First-principles data

SevenNet-l3i5 (machine-learned potential) run on BaHg4Y2 (Immm) (remark: without LO-TO splitting) finished: highest zone-center phonon frequency = 117 cm⁻¹
SevenNet-l3i5 (machine-learned potential) run on CdNi2Sc (Fm-3m) (remark: without LO-TO splitting) finished: highest zone-center phonon frequency = 170 cm⁻¹
Stillinger-Weber (force field) run on Cd7Se5Te2 (R3m) (remark: without LO-TO splitting) finished: highest zone-center phonon frequency = 251 cm⁻¹
PET-MAD-S 1.6 (machine-learned potential) run on Se4TiW (Cmmm) (remark: without LO-TO splitting) finished: highest zone-center phonon frequency = 313 cm⁻¹
PET-OMat-S (machine-learned potential) run on NiPd3 (P4/nmm) (remark: without LO-TO splitting) finished: highest zone-center phonon frequency = 250 cm⁻¹
r2SCAN+D3(BJ) run on C5FeO5 (C2/c), at 4.5 GPa (remark: without LO-TO splitting) finished: highest zone-center phonon frequency = 2183 cm⁻¹ [lab value: C5FeO5 (C2/c) at ambient pressure: highest zone-centre phonon = 2116 cm⁻¹ (120 K, Raman spectroscopy)]
SevenNet-0 (machine-learned potential) run on FeHfO6Pb2 (Fm-3m) (remark: without LO-TO splitting) finished: highest zone-center phonon frequency = 659 cm⁻¹
PET-OMat-S (machine-learned potential) run on Cu3Ni5Ru (I-4m2) (remark: without LO-TO splitting) finished: highest zone-center phonon frequency = 289 cm⁻¹
PET-MAD-S 1.6 (machine-learned potential) run on SeSnTe4Zn4 (I4/mmm) (remark: without LO-TO splitting) finished: highest zone-center phonon frequency = 132 cm⁻¹
SevenNet-0 (machine-learned potential) run on RbEuSe2 (R-3m) (remark: without LO-TO splitting) finished: highest zone-center phonon frequency = 130 cm⁻¹
MACE-MPA-0 (machine-learned potential) run on HfNb3O8 (Pmmm) (remark: without LO-TO splitting) finished: highest zone-center phonon frequency = 627 cm⁻¹
PET-OMat-S (machine-learned potential) run on MgCoCl3I (P1) (remark: without LO-TO splitting) finished: highest zone-center phonon frequency = 331 cm⁻¹